Compound  Space group  Case  Method  Remark  Result  measured
Ti2AlC MAX phase  P63/mmc  +2% uniaxial strain along [0001], other dimensions held  HSE06  -  theoretical band gap Eg 0.0 eV  unstrained Ti2AlC (MAX phase, P63/mmc): band gap 0 eV (a metal, no gap)
tetragonal CaLaN  P4/nmm  -  SevenNet-0 (machine-learned potential)  doubtful: it relaxed to a cell whose proportions differ from the given one's by over 8%  C11 27.68 GPa; C12 55.97 GPa; C13 16.93 GPa; C33 13.19 GPa; C44 9.20 GPa  -
La6MoO12  R-3  -  r2SCAN+D3(BJ)  -  volume 16 Å³ per atom  -
purple plague (AuAl₂)  -  uniaxial strain ε = +2% along [110]  r2SCAN+D3(BJ)  -  density of states within about 0.2 eV of the Fermi energy 0.291 states/eV per atom; average electron speed at the Fermi level 11.17 10⁵ m/s; strain energy 2.602 meV per atom; applied uniaxial stress (σ > 0 for tension) 2.599 GPa  -
InSc2Al4N7  R3m  +2% biaxial strain in the (0001) plane  BEEF-vdW  -  theoretical band gap Eg 1.7 eV  -
ScCu4Sn  F-43m  -  HSE06  -  theoretical band gap Eg 0.0 eV  -
Ta3Mo4  I4mm  -  PET-OMat-S (machine-learned potential)  without LO-TO splitting  highest optical phonon frequency at Γ 249 cm⁻¹  -
orthorhombic cadmium metasilicate  Pmma  -  HSE06  -  theoretical band gap Eg 3.7 eV  CdSiO3 (P21/c): band gap 5.1 eV (powder, 10 K, synchrotron UV-VUV luminescence excitation edge)